First-principles data

When magnesium hafnium tin oxide (Mg3HfSn2O9) (P4/mmm, no. 123) is calculated with GGA-PBEsol, the ρ is 5.453 g/cm^3, the average nearest-neighbor distance ⟨dNN⟩ is 2.159 angstrom, the lattice constant a is 4.013 angstrom, the unit-cell parameter c is 11.97 angstrom and the ⟨dNN⟩ (Mg site, 12-fold coordination) is 2.832 angstrom.
When titanium vanadium tungsten germanide (TiVWGe6) (P2, no. 3) is calculated with DFT-LDA, the D(E) averaged from about 0.2 eV below to about 0.2 eV above EF is 0.472 states/eV per atom.
When In2AlP2Sb (I-4m2, no. 119) (+1.5% biaxial strain parallel to (001), zero out-of-plane strain) is calculated with DFT-LDA, the E_strained − E_unstrained is 5.243 meV/atom and the average in-plane stress (σxx + σyy)/2 (tensile > 0) is 2.080 GPa.
We ran PET-OMAD-S (machine-learned potential) on Al4SbAs3 (P-43m, no. 215) and found that its wavenumber of the lowest-lying optical phonon at the Brillouin zone centre (negative if imaginary) is 76.49 cm^-1.
We ran HSE on SrPbZrTiO6 (P4mm, no. 99) (uniaxial strain ε = -1.5% along [001]) and found that its theoretical Eg is 3.34 eV.
We ran rSCAN on magnesium zinc oxide (MgZn2O3) (P63mc, no. 186) (at p = 3 GPa) and found that its volume is 11.5 Å3/atom.
When tantalum platinum telluride (TaPtTe4) (P2/m, no. 10) is calculated with GGA-PBE, the D(E) averaged from about 0.2 eV below to about 0.2 eV above EF is 0.605 states/eV per atom.
We ran r²SCAN on Pt2GeSi (Pmc21, no. 26) ((001)-plane biaxial strain: -1.5%) and found that its maximum first-shell Pt–neighbour separation r_max is 3.009 angstrom and its strain component in the direction normal to (001) is 1.670 %.
We ran PBE+U on NaMn2F6 (P321) and found that its formation energy is -2.90 eV/atom.
When Ti3CN2 (P-3m1) (+3% shear strain between [0001] and [11-20]) is calculated with GGA-PBE, the theoretical Eg is 0.00 eV.
We ran optB88-vdW on intermetallic Co2GaAl (P4/mmm, no. 123) ((100)-plane biaxial strain: +1.6%) and found that its D(E) averaged from about 0.2 eV below to about 0.2 eV above EF is 0.576 states/eV per atom, its mean carrier speed at the Fermi energy is 2.473 10⁵ m/s, its E_strained − E_unstrained is 4.111 meV/atom and its average in-plane stress (σxx + σyy)/2 (tensile > 0) is 3.676 GPa.
We ran vdW-DF-C09 on 2H-SnS2 (P-3m1) and found that its elastic stiffness coefficient c33 is 37.13 GPa, its elastic stiffness coefficient c44 is 15.67 GPa and its isotropic Poisson ratio (VRH) is 0.238. As measured, SnS2 (P-3m1) has a C33 of 39 GPa (2H (also labelled 1T), trigonal berndtite, single crystal, 295 K, rho*v_L^2 from time-domain Brillouin scattering velocity).
When La2Lu2N3F3 (Pm, no. 6) is calculated with GGA-PBEsol, the harmonic average of the effective mass of holes over crystal directions is 1.142 m0.
We ran GGA-PBE on indium gallium phosphide (In3GaP4) (P-43m, no. 215) (lattice fixed to that of In3GaAs4) (remark: doubtful) and found that its vL (polycrystal) is 4.170 km s⁻¹, its speed of sound (shear waves, polycrystal) is 2.569 km s⁻¹ and its θD from elastic constants is 277.5 K.
When InAgSi2O6 (I-42m) is calculated with revTPSS (remark: doubtful: the gap is so narrow that the bands may be inverted), the effective mass of electrons is 0.35 m0.
When Cd2Zn2S3Se (R3m) (+3% uniaxial strain along [0001]) is calculated with GGA-PBEsol, the theoretical Eg is 0.24 eV.
We ran GGA-PBE on V2SSe3 (P-3m1, no. 164) and found that its theoretical Eg is 0.00 eV.
We ran GGA-PBEsol on a freestanding sheet of tantalum tin selenide (TaSnSe4) and found that its formation energy is -0.52 eV/atom.
When half-Heusler TiCoSb (F-43m, no. 216) (under uniaxial strain of +2.4% in the [110] direction, other dimensions fixed) is calculated with LAK, the theoretical Eg is 1.16 eV.
When intermetallic LuPdGa2 (Cmmm, no. 65) is calculated with PET-OMAD-S (machine-learned potential) (remark: doubtful: it relaxed to a cell whose proportions differ from the given one's by over 8%), the formation energy is -0.67 eV/atom.
When Sn4C3Ge (R3m) is calculated with r2SCAN+rVV10, the ρ is 6.510 g/cm^3, the average nearest-neighbor distance ⟨dNN⟩ is 2.237 angstrom, the lattice constant a is 3.710 angstrom, the unit-cell parameter c is 37.46 angstrom and the avg. 1NN shell distance (Sn site) is 2.232 angstrom.
When intermetallic Ni2Cu3 (R-3m, no. 166) is calculated with GGA-PBEsol, the magnetization M is 0.13 Bohr magnetons per atom.
We ran GGA-PBEsol on B6AsSb5 (Cm, no. 8) and found that its ρ is 6.031 g/cm^3, its average nearest-neighbor distance ⟨dNN⟩ is 2.198 angstrom, its lattice constant a is 12.10 angstrom, its lattice parameter b is 3.649 angstrom, its unit-cell parameter c is 10.33 angstrom and its angle β between the conventional lattice vectors a and c is 115.2 °.
When cesium lithium lead chloride (CsLiPb2Cl6) (P4/mmm, no. 123) (at p = 4.5 GPa) is calculated with DFT-LDA, the volume is 28.7 Å3/atom.
When SrCo3O4 (Pm-3m) is calculated with GGA-PBE, the magnetization M is 1.12 Bohr magnetons per atom.
When Sn4SeSTe2 (P2/m, no. 10) is calculated with GGA-PBEsol, the bulk modulus K is 52 GPa.
We ran PET-OMAD-S (machine-learned potential) on TaNbAsBi (Imm2, no. 44) and found that its wavenumber of the lowest-lying optical phonon at the Brillouin zone centre (negative if imaginary) is 96.15 cm^-1.
When Cr2Pd3C (P4332) is calculated with GGA-PBE, the lattice constant a is 6.817 angstrom.
We ran rigid-ion Morse (force field) on ilmenite-type MgTiO3 and found that its bulk modulus K is 165 GPa. As measured, MgTiO3 (R-3) has a bulk modulus of 161 GPa (single crystal, high-pressure single-crystal X-ray diffraction).
We ran PBE+D3(BJ) on tin telluride (SnTe2) (Fd-3m, no. 227) and found that its volume is 31.7 Å3/atom.
When indium zinc aluminum oxide (InZnAlO4) (R3m, no. 160) is calculated with GGA-PBEsol, the volume is 11.8 Å3/atom.
We ran PET-MAD-S 1.6 (machine-learned potential) on magnesium zinc oxide (MgZnO2) (Pmc21, no. 26) (under uniaxial strain of +1.6% in the [100] direction, other dimensions fixed) (remark: without LO-TO splitting) and found that its maximum zone-center phonon frequency (no LO-TO splitting) is 546 cm^-1.